compound & symmetry & system & functional & remark & lowest direct QP gap from one-shot GW starting from r2SCAN [eV] & difference between the direct and fundamental band gaps (G0W0 from r2SCAN) [eV] & experimental value \\
\hline
LaBiO3 & R3c & start: r²SCAN & G₀W₀@r²SCAN & - & 4.93 & 0.15 & - \\
BaCaMoO$_{6}$Sr & F$\bar{4}$3m, #216 & start: r²SCAN & G₀W₀@r²SCAN & - & 3.95 & 0.06 & - \\
BaO$_{2}$Zn & P3$_{1}$21, #152 & start: r²SCAN & G₀W₀@r²SCAN & - & 4.43 & 0.00 & - \\
CdS$_{3}$Zn$_{2}$ & Cc, #9 & start: r²SCAN & G₀W₀@r²SCAN & - & 3.10 & 0.00 & - \\
IrSSb & Pca2$_{1}$, #29 & start: r²SCAN & G₀W₀@r²SCAN & - & 2.20 & 0.57 & - \\
GaGeO$_{3}$ & P$\bar{3}$1m, #162 & start: r²SCAN & G₀W₀@r²SCAN & - & 4.75 & 0.08 & - \\
CsCdP & P4/nmm & start: r²SCAN & G₀W₀@r²SCAN & - & 1.27 & 0.07 & - \\
Lu$_{2}$O$_{5}$Ti & Cmcm, #63 & start: r²SCAN & G₀W₀@r²SCAN & - & 5.41 & 0.08 & - \\
LT-GePtTi & - & start: r²SCAN & G₀W₀@r²SCAN & - & 2.06 & 0.86 & - \\
MgZn2Te2Se & Cmc21 & start: r²SCAN & G₀W₀@r²SCAN & - & 3.13 & 0.00 & - \\
AgLa$_{3}$S$_{7}$Sn & P6$_{3}$, #173 & start: r²SCAN & G₀W₀@r²SCAN & - & 3.47 & 0.19 & - \\
CdTe & - & start: r²SCAN & G₀W₀@r²SCAN & - & 1.80 & 0.00 & band gap = 1.45 eV (cubic) \\
wolframite InTaO4 & P2/c & start: r²SCAN & G₀W₀@r²SCAN & - & 5.95 & 0.21 & - \\
Hf$_{2}$Lu$_{2}$O$_{7}$ & C2/m, #12 & start: r²SCAN & G₀W₀@r²SCAN & - & 6.64 & 0.34 & - \\
Al$_{2}$S$_{3}$ & R$\bar{3}$c, #167 & start: r²SCAN & G₀W₀@r²SCAN & - & 4.19 & 0.32 & Al2S3 (P61): band gap = 4.1 eV \\
Zn3BeS4 & I-42m & start: r²SCAN & G₀W₀@r²SCAN & - & 4.34 & 0.00 & - \\
As$_{2}$BeGe & I$\bar{4}$2d, #122 & start: r²SCAN & G₀W₀@r²SCAN & - & 1.89 & 0.37 & - \\
scheelite-type BaMoO$_{4}$ & - & start: r²SCAN & G₀W₀@r²SCAN & - & 6.61 & 0.00 & optical gap = 4.3 eV (scheelite, powder, solid-state synthesis at 900 C, crystallite size 154 nm, UV-Vis absorption) \\
BCLi & P6$_{3}$/mmc, #194 & start: r²SCAN & G₀W₀@r²SCAN & - & 2.05 & 0.34 & - \\
GaP & - & start: r²SCAN & G₀W₀@r²SCAN & - & 3.12 & 0.75 & smallest direct gap = 2.74 eV (gap at the Γ point) \\
orthorhombic BiSbSe3 & Pnma & start: r²SCAN & G₀W₀@r²SCAN & - & 1.44 & 0.07 & - \\
Ba$_{2}$BiErO$_{6}$ & C2/m, #12 & start: r²SCAN & G₀W₀@r²SCAN & 4f levels left out & 4.35 & 0.05 & - \\
alacranite (As8S9) & P2/c & start: r²SCAN & G₀W₀@r²SCAN & - & 2.84 & 0.00 & - \\
Cd$_{2}$P$_{2}$Sr & P$\bar{3}$m1, #164 & start: r²SCAN & G₀W₀@r²SCAN & - & 1.50 & 0.00 & band gap = 1.29 eV (a direct gap, at 298 K, by photoluminescence, on a powder) \\
Na$_{3}$SiTe$_{3}$ & P2$_{1}$/c, #14 & start: r²SCAN & G₀W₀@r²SCAN & - & 3.46 & 0.01 & - \\
YInSe2 & R-3m & start: r²SCAN & G₀W₀@r²SCAN & - & 2.71 & 1.04 & - \\
FeSi2 & Cmce & start: r²SCAN & G₀W₀@r²SCAN & - & 1.20 & 0.01 & smallest direct gap = 0.87 eV (β, 298 K, optical measurements) \\
CsZr2Cl9 & P2/c & start: r²SCAN & G₀W₀@r²SCAN & - & 6.23 & 0.07 & - \\
InS$_{3}$Sc & Cmc2$_{1}$, #36 & start: r²SCAN & G₀W₀@r²SCAN & - & 3.42 & 0.10 & - \\
CuNa$_{3}$O$_{2}$ & Ibam, #72 & start: r²SCAN & G₀W₀@r²SCAN & - & 3.02 & 0.12 & - \\
ZnGeTeO6 & P312 & start: r²SCAN & G₀W₀@r²SCAN & - & 4.74 & 0.12 & - \\
BeMgTe$_{2}$ & I$\bar{4}$2d, #122 & start: r²SCAN & G₀W₀@r²SCAN & - & 3.53 & 0.00 & - \\